First-principles data

Zr4CN3 [Pm-3m]
functional: PBEsol
energy of formation: -1.74 eV/atom

cesium silver antimony chloride double perovskite
functional: PET-OMAD-S (machine-learned potential)
shear modulus (Hill average): 10.25 GPa
Young's modulus (Hill average): 27.58 GPa
elastic constant C11: 47.00 GPa
elastic constant C12: 20.94 GPa
elastic constant C44: 8.73 GPa
Poisson's ratio (Hill average): 0.345

ordered Hf0.5Ti0.5B [P4/mmm]
functional: PET-OMat-S (machine-learned potential)
lowest optical phonon at the zone centre (negative if imaginary): 162.4 cm⁻¹

rutile iridium oxide
functional: PET-OMAD-S (machine-learned potential)
remark: without LO-TO splitting
top optical phonon: 774 cm-1
measured: highest zone-centre phonon = 752 cm⁻¹ (rutile, A1g, highest of Raman-active modes only, Raman scattering)

stannite Cu2CdSiTe4 [I-42m]
functional: PBEsol
elastic constant C33: 72.62 GPa
elastic constant C44: 31.12 GPa
Poisson's ratio (Hill average): 0.320
longitudinal speed of sound in a polycrystal: 3.825 km/s
transverse speed of sound in a polycrystal: 1.966 km/s
elastic Debye temperature: 217.6 K

CdGa2Se4 (cadmium gallium selenide) [I-4], in the unit cell of CdGa2S4
functional: HSE06@PBE
theoretical band gap: 2.43 eV
measured: unstrained CdGa2Se4 (defect chalcopyrite, I-4): band gap = 2.43 eV (298 K)

CuRh [P4/mmm]
functional: LDA
remark: doubtful: it includes the strain energy of another functional's geometry
energy of mixing from Rh and Cu in the Fm-3m structure: 170.9 meV/atom

NiCuAl3 [P3m1]
functional: PBEsol
bulk modulus: 130 GPa

tetragonal strontium carbide [I4/mmm]
functional: PBEsol
hole mass (harmonic mean over directions): 2.666 m_e
elastic constant C11: 89.39 GPa
elastic constant C12: 32.32 GPa
elastic constant C13: 15.06 GPa
elastic constant C33: 193.9 GPa

CaZn3O4 [P-43m]
functional: PBE+D3(BJ)
lowest optical phonon at the zone centre (negative if imaginary): 110.2 cm⁻¹

InAlPAs [Pmm2], -1% (001) biaxial strain
functional: PBEsol+D3(BJ)
theoretical band gap: 1.01 eV

CaMgO2 (calcium magnesium oxide) [P4/mmm]
functional: PET-OMAD-S (machine-learned potential)
energy of mixing from CaO and MgO in the Fm-3m structure: 142.9 meV/atom

OsO2 (osmium dioxide) [P4_2/mnm]
functional: PW91
volume: 11.0 Å³/atom
measured: volume = 10.75 Å³/atom (diffraction)

fluorite-type cobalt disilicide [Fm-3m], -2% uniaxial strain parallel to [001]
functional: r2SCAN
resistivity times mean free path, ρλ (in the basal plane): 9.106 10⁻¹⁶ Ω m²
resistivity times mean free path, ρλ (along c): 9.663 10⁻¹⁶ Ω m²
energy relative to the unstrained cell: 2.352 meV/atom
uniaxial stress, positive in tension: -3.080 GPa

bcc potassium
functional: PBEsol
remark: doubtful
lattice constant a: 5.211 Å
mean distance to the nearest neighbour: 4.513 Å
mean distance from K to its 8 nearest neighbours: 4.513 Å
measured: a = 5.33 Å (bcc, 300 K)

Heusler LuNi2Sn [Fm-3m]
functional: PBEsol
density of states within about 0.2 eV of the Fermi level: 0.638 states/eV per atom
mean Fermi velocity: 3.986 10⁵ m/s
shear modulus (Hill average): 47.63 GPa
Young's modulus (Hill average): 127.8 GPa
elastic constant C11: 186.9 GPa
elastic constant C12: 107.9 GPa

NaCl-type yttrium arsenide, -4.5% equibiaxial strain in (001), other strain components zero
functional: PBEsol
remark: doubtful
Drude plasma energy (in the basal plane): 3.017 eV

YNi2B2C (yttrium nickel borocarbide) [I4/mmm]
functional: PBEsol
resistivity times mean free path, ρλ (along c): 12.22 10⁻¹⁶ Ω m²

rock-salt barium oxide [Fm-3m]
functional: GLLB-SC
mean electron mass: 0.52 m_e
measured: BaO (phase not stated): electron mass = 0.86 m_e (500 to 700 K, polaron, Hall mobility)

HgZn2SSe2 [I-4m2]
functional: PET-OMAD-S (machine-learned potential)
elastic constant C44: 32.51 GPa
Poisson's ratio (Hill average): 0.333
longitudinal speed of sound in a polycrystal: 3.879 km/s
transverse speed of sound in a polycrystal: 1.943 km/s
elastic Debye temperature: 227.6 K

ordered Sn0.25Si0.75 [P3m1]
functional: GFN1-xTB (tight binding)
volume: 24.1 Å³/atom

WTaN2 [P3m1], on the lattice of WMoN2
functional: PBEsol
density of states within about 0.2 eV of the Fermi level: 0.758 states/eV per atom
mean Fermi velocity: 2.702 10⁵ m/s
Drude plasma energy (mean over directions): 4.123 eV
Drude plasma energy (in the basal plane): 4.357 eV
Drude plasma energy (along c): 3.609 eV
resistivity times mean free path, ρλ (mean over directions): 9.590 10⁻¹⁶ Ω m²

Rh3Cu [P-6m2]
functional: PET-OMAD-S (machine-learned potential)
remark: without LO-TO splitting
top optical phonon: 253 cm-1

KAgF4 (potassium tetrafluoroargentate(III)) [I4/mcm]
functional: PBEsol
remark: without LO-TO splitting
top optical phonon: 588 cm-1

wurtzite AlN [P63mc], +1.5% uniaxial strain along [1-100]
functional: MEAM (force field)
energy relative to the unstrained cell: 1.351 meV/atom
uniaxial stress, positive in tension: 2.685 GPa

AuCu3-type YIn3 [Pm-3m], +0.5% (001) biaxial strain
functional: PBEsol
density: 7.510 g/cm³
mean distance to the nearest neighbour: 3.231 Å
shortest distance from Y to its first shell of neighbours: 3.231 Å
longest distance from Y to its first shell of neighbours: 3.244 Å
strain normal to the (001) plane: -0.311 %

B2 HfRu [Pm-3m]
functional: optB88-vdW
density of states within about 0.2 eV of the Fermi level: 0.230 states/eV per atom
mean Fermi velocity: 6.030 10⁵ m/s

YAl2N3 [P-3m1]
functional: PBE
theoretical band gap: 0.61 eV

ScAlGaN3 [P3m1]
functional: PBEsol
static permittivity: 38.2

Au (gold), pressure: 2 GPa
functional: PBE
volume: 18.0 Å³/atom
measured: Au (Fm-3m) at ambient pressure: volume = 16.88 Å³/atom (293 K, diffraction)

YAg2Cd [Fm-3m]
functional: PBEsol
lowest optical phonon at the zone centre (negative if imaginary): 84.41 cm⁻¹

RuRhAgCu [F-43m], in the unit cell of RuRhAgAl
functional: PBEsol
density of states within about 0.2 eV of the Fermi level: 1.448 states/eV per atom
mean Fermi velocity: 2.288 10⁵ m/s
spin polarisation near the Fermi level: 27.03 %
largest spin moment on one atom: 0.844 μB